Ca2SnO4 in Cmce by HSE06 hybrid DFT => V/N 13.5 A^3/atom; vs lab value: Ca2SnO4 (Pbam): volume 13.02 Å³/atom (diffraction)
monoclinic tungsten monoboride in P2$_1$/m by DFT-LDA => V/N 10.1 A^3/atom; vs lab value: WB (I41/amd): volume 10.27 Å³/atom (diffraction)
tetragonal Sn$_2$La$_4$Ca$_2$CN in I4/mmm by DFT-LDA => V/N 24.9 A^3/atom
trigonal strontium silver sulfide (SrAg$_2$S$_2$) in P$\bar{3}$m1 by DFT-LDA => V/N 20.7 A^3/atom
LaZnAuAg in R3m by r2SCAN meta-GGA => V/N 22.4 A^3/atom
rhombohedral Ag$_2$AuZn$_3$ intermetallic in R$\bar{3}$m by MACE-MPA-0 (machine-learned potential) => V/N 16.6 A^3/atom
orthorhombic sodium platinum selenide (Na$_2$PtSe$_2$) in Cmc2$_1$ by GGA-PBEsol => V/N 22.3 A^3/atom
orthorhombic SnHfGe$_2$O$_8$ in Pmmm by PET-MAD-S 1.6 (machine-learned potential) => V/N 10.8 A^3/atom